Computed values

Au₂LaO₄Sc (space group C2/m, monoclinic) by optPBE-vdW → volume 17 Å³ per atom
Bi₂MgO₄ (space group C2/m, monoclinic), at a pressure of 6 GPa by r²SCAN0+SOC → calculated energy gap 3.8 eV
B₄GaHf (space group Immm, orthorhombic) by RPA@r²SCAN → formation enthalpy -0.3 eV/atom
Pb2HfZrO6 (space group P4/mmm) by r²SCAN (remark: doubtful) → directional harmonic mean hole mass ⟨1/m_h*⟩⁻¹ 1.638 m0
TeTi₂ (space group C2/m, monoclinic) by PBEsol → density of electronic states g(E) within roughly 0.4 eV on either side of the Fermi level 0.981 states/eV per atom
Cr2PtPdNi2 (space group P4/mmm) by r²SCAN (remark: not the ground state; doubtful) → volume 12 Å³ per atom
C₂V₂Zr (space group R3̄m, rhombohedral) by BEEF-vdW → calculated energy gap 0.0 eV
Ga₄Mg₃Pt₂ (space group C2/m, monoclinic) by r²SCAN → calculated energy gap 0.0 eV
Cu₃In₂Sn₃ (space group R3̄m, rhombohedral) by r²SCAN+rVV10 → density of electronic states g(E) within roughly 0.2 eV on either side of the Fermi level 0.315 states/eV per atom
CaYPTe (space group R3m) by HSE06 → calculated energy gap 1.0 eV
Au₂Cr (space group I4/mmm, tetragonal) by HSE06 → net spin moment 0.0 μ_B/atom
As₄HgMg₄Zn (space group P3m1, trigonal), [0001] axis strained uniaxially by -1.5% by r²SCAN → onset of the high-absorption region (α ≥ 10/μm) 1.740 eV, reflectivity R(λ = 589 nm) 41.41 %, refractive index at 589 nm 4.276, absorption index k at 589 nm 1.165, refractive index at 193 nm 1.142, absorption index k at 193 nm 2.565
IrSiTi (space group Pnma, orthorhombic), [001] axis strained uniaxially by +1% by TPSS → calculated energy gap 0.0 eV
Sc3TaSn2 (space group P-3m1) by PBEsol → bulk modulus B 97 GPa
O₄SiSn (space group R3m, rhombohedral) by PBEsol → formation enthalpy -2.0 eV/atom
Mo6Co7 (space group R-3m), at 4.5 GPa by PBEsol → volume 12 Å³ per atom; vs experiment: Mo6Co7 (R-3m) at ambient pressure: volume 12.90 Å³/atom (diffraction)
palladosilicide (dipalladium silicide), (101̄0)-plane biaxial strain: -2% by r²SCAN → density of electronic states g(E) within roughly 0.2 eV on either side of the Fermi level 0.195 states/eV per atom, strain-induced change in total energy 6.360 meV/atom, mean biaxial stress (tension positive) -3.996 GPa
GeBr3 (space group R-3) by HSE06+D3 → volume 39 Å³ per atom
Ba₂MnMoO₆ (space group Fm3̄m, cubic) by PET-OMat-S (machine-learned potential) → volume 14 Å³ per atom; vs experiment: volume 13.69 Å³/atom (diffraction)
Co₄PdPt₃ (space group P4mm, tetragonal) by PBEsol → C11 451.1 GPa, C12 112.3 GPa, C13 186.6 GPa, C33 333.7 GPa, C44 139.1 GPa, polycrystalline Poisson's ratio ν (Hill average) 0.296
PbSnTe₄Zn₂ (space group R3m, rhombohedral) by r²SCAN → density of electronic states g(E) within roughly 0.2 eV on either side of the Fermi level 0.143 states/eV per atom
K₂TeI₆ (potassium hexaiodotellurate(IV)) (space group R3̄, rhombohedral) by optB88-vdW → calculated lowest direct band-gap energy E_dir 1.593 eV
BaPt₄Sm (space group F4̄3m, cubic) by MACE-MPA-0 (machine-learned potential) → formation enthalpy -0.8 eV/atom
O₆RaSb₂ (space group P3̄1m, trigonal), (0001)-plane biaxial strain: +1.5% by PBEsol → strain-induced change in total energy 5.250 meV/atom, mean biaxial stress (tension positive) 3.560 GPa
TiVO4 (space group I41md) by r²SCAN → volume 10 Å³ per atom
CoMgRhZr (space group P4̄2m, tetragonal) by HSEsol+SOC → density of electronic states g(E) within roughly 0.4 eV on either side of the Fermi level 0.255 states/eV per atom
Cr₂MnPbSe₆ (space group R3, rhombohedral) by PBEsol → density of electronic states g(E) within roughly 0.2 eV on either side of the Fermi level 0.318 states/eV per atom, spin polarisation in the vicinity of the Fermi level 78.19 %, maximum spin magnetic moment on a single atom 3.286 μB
Mg4Sc5Ni (space group P4/mmm), -1% uniaxial strain along [001] by LDA → density of electronic states g(E) within roughly 0.2 eV on either side of the Fermi level 1.036 states/eV per atom, strain-induced change in total energy 0.229 meV/atom, uniaxial stress (tension positive) -0.286 GPa
Ti3GaVSe8 (space group R3m) by rMS-RPBEl → calculated energy gap 0.0 eV
Fr₃HI₂ (space group P3̄m1, trigonal) by HSEsol → calculated lowest direct band-gap energy E_dir 3.730 eV, Voigt–Reuss–Hill shear modulus 4.23 GPa, E_Hill 10.92 GPa, C11 12.27 GPa, C12 5.81 GPa, C13 7.20 GPa
Li₇Nb (space group Fm3̄m, cubic) by PBEsol (remark: without LO-TO splitting) → highest-frequency Γ mode without LO–TO splitting 375 cm^-1
Li₂S₃SeTa₂ (space group P3m1, trigonal) by PBEsol → bulk modulus B 87 GPa